trigonal Bi2Mg3 by optB88-vdW → volume per atom 28.3 Å3/atom
Nb5Ga3 [I4/mcm] by DFT-PBE → lattice parameter a 10.356 angstrom, cell parameter along the c axis 5.080 angstrom [experimental value: a = 10.306, c = 5.07 Å (W5Si3 type)]
Fe5Eu3O12 [Ia-3d] by B3LYP → calculated E_g 2.56 eV
kagome Sn2Fe3 by PBE0 → magnetization M 1.67 μB/atom [experimental value: net moment 1.26 μB/atom (roughly, at 5 K, by magnetometry, on a single crystal)]
CuCs2Cl4 [Pnma] by r²SCAN+D3 → elastic stiffness constant C33 28.0 GPa, elastic stiffness constant C44 2.4 GPa, elastic stiffness constant C66 4.5 GPa
CaAl4O7 [C2/c] by PBE0 → E_f -3.19 eV per atom [experimental value: formation enthalpy -3999 kJ/mol, or -3.454 eV/atom (grossite, 298 K)]
ThOTe [P4/nmm] by optB88-vdW → E_f -2.81 eV per atom
GaTi2 [P6_3/mmc] by vdW-DF-cx → E_f -0.43 eV per atom [experimental value: formation enthalpy -117 kJ/mol (give or take 0.015, by high-temperature direct synthesis calorimetry)]
EuSe2 [I4/mcm] by r²SCAN0 → calculated direct gap E_g^dir 2.69 eV
TiEuO3 [Pm-3m] by DFT-r2SCAN → E_f -3.45 eV per atom
tetragonal PbTiO3 [P4mm] by r²SCAN+rVV10 → energy required to separate the solid into free neutral atoms 5.91 eV per atom
B2 YMg [Pm-3m] by rev-vdW-DF2 → elastic stiffness constant C33 52.2 GPa, elastic stiffness constant C44 39.0 GPa, elastic stiffness constant C66 39.0 GPa [experimental value: C44 39 GPa]
triclinic WCuO4 [P-1] by revPBE (remark: it relaxed far from the starting structure) → lattice parameter a 5.199 angstrom, b lattice parameter 4.948 angstrom, cell parameter along the c axis 6.552 angstrom, α 83.89 degrees, interaxial angle β 72.25 degrees, lattice angle γ 81.66 degrees [experimental value: a = 4.709, b = 5.845, c = 4.884 Å (triclinic cuproscheelite, powder x-ray diffraction, on the paper's own axes)]
ErSi [Cmcm] by vdW-DF-cx → volume per atom 20.5 Å3/atom [experimental value: volume 20.52 Å³/atom (diffraction)]
cubic BaF2 by BLYP → long-wavelength transverse optical (TO) phonon frequency 160 cm-1 [experimental value: zone-centre TO phonon 181 cm⁻¹ (fluorite, far-IR reflectance)]
tarapacaite (CrK2O4) by HSEsol → low-frequency dielectric constant 7.9 [experimental value: static permittivity 7.3 (298 K, at 60 MHz)]